Calculated properties

Q: What does GFN1-xTB (tight binding) give for 4H-SiC (P63mc, No. 186) (+1.6% biaxial strain in (11-20), no Poisson relaxation)?
A: The calculated VBM–CBM gap is 2.3 eV.
In experiments on unstrained SiC (4H, P63mc), the band gap is 3.26 eV (300 K).

Q: What does PBEsol give for CuPt-ordered GaP0.5As0.5?
A: The calculated VBM–CBM gap is 1.0 eV.
In the lab, GaP0.5As0.5 (alloy, F-43m) shows a band gap of 2.0 eV (300 K).

Q: What does PBE give for cubic Mo2Co (Fm-3m, No. 225) (pressure: 3 GPa)?
A: The calculated VBM–CBM gap is 0.0 eV.

Q: What does LDA give for orthorhombic ordered NiGe0.25Si0.75 (Amm2, No. 38) (biaxial ε∥ = -0.75%, (001) plane)?
A: The calculated VBM–CBM gap is 0.0 eV.